Calculated properties

Ti$_3$Ta$_2$HfN$_6$ (space group P-6m2); r2SCAN (remark: doubtful); phonon-induced electrical resistivity in the c direction at room temperature: 39.84 μΩ-cm
PdSrAs (space group P6$_3$/mmc); r2SCAN (remark: doubtful: the k-mesh, or the interpolation on it, may be too coarse); phonon-induced electrical resistivity in the c direction at room temperature: 695.3 μΩ-cm
In3NPSb (space group P3m1); PBEsol (remark: doubtful); phonon-induced electrical resistivity in the c direction at room temperature: 220.0 μΩ-cm; electron-phonon coupling constant λ: 0.456
Zr$_3$Ta$_2$HfN$_6$ (space group P-6m2), at the lattice parameters of HfTa$_2$Nb$_3$N$_6$; PBEsol (remark: doubtful); phonon-induced electrical resistivity in the c direction at room temperature: 16.74 μΩ-cm
MgNiY$_2$ (space group P4/mmm), at the lattice parameters of Y$_2$NiZn; PBEsol (remark: doubtful); phonon-induced electrical resistivity in the c direction at room temperature: 37.28 μΩ-cm
HfTaCN (space group R3m); PBEsol; phonon-induced electrical resistivity in the c direction at room temperature: 23.90 μΩ-cm; electron-phonon coupling constant λ: 0.652; electron mean free path at room temperature: 5.260 nm
CuCdPt$_2$ (space group P4mm), at the lattice parameters of Pt$_2$AuCu; r2SCAN (remark: doubtful); phonon-induced electrical resistivity in the c direction at room temperature: 6.954 μΩ-cm
IrLi (space group P-6m2); PBEsol (remark: doubtful); phonon-induced electrical resistivity in the c direction at room temperature: 1604 μΩ-cm; electron mean free path at room temperature: 9.176 nm
AuIn2 (space group P4/mmm); PBEsol; phonon-induced electrical resistivity in the c direction at room temperature: 16.04 μΩ-cm; electron-phonon coupling constant λ: 0.621; electron mean free path at room temperature: 7.832 nm; vs experiment: AuIn2 (Fm-3m): resistivity = 8 μΩ cm (295 K, quoted from Jan et al.)
In$_4$Ni$_2$Y (space group I4/mmm); r2SCAN; phonon-induced electrical resistivity in the c direction at room temperature: 78.67 μΩ-cm; electron-phonon coupling constant λ: 0.665; electron mean free path at room temperature: 2.919 nm
Ni$_2$ScCaAs$_2$ (space group P-3m1), at the lattice parameters of CaYNi$_2$As$_2$; r2SCAN (remark: doubtful); phonon-induced electrical resistivity in the c direction at room temperature: 812.1 μΩ-cm
Al$_7$Cu$_2$ (space group P-31m), at the lattice parameters of Ag$_2$Al$_7$; r2SCAN; phonon-induced electrical resistivity in the c direction at room temperature: 8.309 μΩ-cm; electron mean free path at room temperature: 10.61 nm
Al$_2$MoNb$_3$C$_2$ (space group P3m1); PBEsol (remark: doubtful); phonon-induced electrical resistivity in the c direction at room temperature: 113.5 μΩ-cm
ReW$_2$TaP$_4$ (space group P-6m2); PBEsol (remark: doubtful); phonon-induced electrical resistivity in the c direction at room temperature: 38.09 μΩ-cm
NiAs-type titanium monosulfide; PBEsol; phonon-induced electrical resistivity in the c direction at room temperature: 32.21 μΩ-cm; electron-phonon coupling constant λ: 0.423; electron mean free path at room temperature: 5.229 nm
Zn$_4$WTi (space group P4/mmm); r2SCAN; phonon-induced electrical resistivity in the c direction at room temperature: 36.56 μΩ-cm; electron-phonon coupling constant λ: 0.227; electron mean free path at room temperature: 12.77 nm
Ba2CuZnAl2 (space group P-6m2); PBEsol (remark: doubtful); phonon-induced electrical resistivity in the c direction at room temperature: 129.3 μΩ-cm
Cu$_2$AuZn$_5$ (space group I4/mmm), at the lattice parameters of Pd$_5$AuCu$_2$; r2SCAN; phonon-induced electrical resistivity in the c direction at room temperature: 6.842 μΩ-cm
Sc$_4$O$_2$SbTe (space group P-6m2); PBEsol (remark: doubtful); phonon-induced electrical resistivity in the c direction at room temperature: 142.0 μΩ-cm; electron-phonon coupling constant λ: 0.456
hexagonal hafnium diboride; PBEsol (remark: doubtful: two programs disagree under PBEsol); phonon-induced electrical resistivity in the c direction at room temperature: 5.505 μΩ-cm; vs experiment: resistivity = 9 μΩ cm (hexagonal)
Ni$_2$LaCaAs$_2$ (space group P-3m1); r2SCAN (remark: doubtful); phonon-induced electrical resistivity in the c direction at room temperature: 767.2 μΩ-cm
CuPdCa$_2$P$_2$ (space group P-6m2); PBEsol (remark: doubtful); phonon-induced electrical resistivity in the c direction at room temperature: 1204 μΩ-cm
Ta$_2$SiP (space group P4mm); r2SCAN (remark: doubtful: two programs disagree under PBEsol); phonon-induced electrical resistivity in the c direction at room temperature: 70.25 μΩ-cm
CuY$_2$Mg (space group P4/mmm); r2SCAN; phonon-induced electrical resistivity in the c direction at room temperature: 29.58 μΩ-cm; electron-phonon coupling constant λ: 0.364; electron mean free path at room temperature: 5.584 nm